Simulation summary

crystal, symmetry, case, theory, calculated energy gap [eV], measured
CoGeZn, Amm2, -, SCAN, 0.00, -
NbSSe, P-3m1, (4+4) SL, r²SCAN+D3(BJ), 0.00, -
HfS4W, Cmm2, -, HSE06+D3(BJ), 0.00, -
Pd3Se, Cmcm, -, HISS, 0.00, -
Sc2VPO8, I-4m2, 1 + 1 superlattice, M11, 10.31, "ScV0.5P0.5O4 (alloy, I41/amd): band gap 3.46 eV (295 K, diffuse reflectance)"
SSeZn2, I-42d, -, evGW@r²SCAN, 3.38, -
Cd4Mg2S4SeTe, Cm, -, B1WC, 2.17, -
HfSc2Tl, P4/mmm, -, HISS, 0.00, -
NOY8, C2, (1+1) SL, r²SCAN, 0.00, -
InNb2O8Sc, P2, (1+1) SL, HSEsol, 3.77, -
LiLuPdSi, F-43m, -, HSE, 0.68, -
C2Gd2Ir3Rh3, R-3m, (2+2) SL, r²SCAN, 0.00, -
YbPt2As2, Fmmm, -, GGA-PBEsol, 0.00, -
SeZn, -, -, HSE, 2.33, "band gap 2.7 eV (zincblende, 298 K)"
Cd4S2SeTe, I-4, -, HSE, 1.67, -
C2HfN2TaTi2, Cm, (1+1) SL, HSE, 0.00, -
GeHfRu, P-6m2, -, GGA-PBEsol, 0.00, -
GaInZr2, Cmmm, -, PBEsol+SOC, 0.00, -
Au2Ba2CdMg4Zn, P4mm, (1+1) SL, LDA, 0.00, -
Ag2SSeSr2Te4Y2, Amm2, -, GGA-PBEsol, 0.71, -
F2MnO, P4/mmm, -, r²SCAN, 0.00, -
AlInSe2, Pmmm, 3 + 3 superlattice, HSE, 0.00, -
Ge4SSe3, Pm, -, B3PW91, 2.02, "GeS0.25Se0.75 (alloy, Pnma): band gap 1.27 eV (nanostructure, diffuse reflectance)"
Bi2CsPt2Rb3Sb2, Amm2, (1+1) SL, vdW-DF, 0.49, -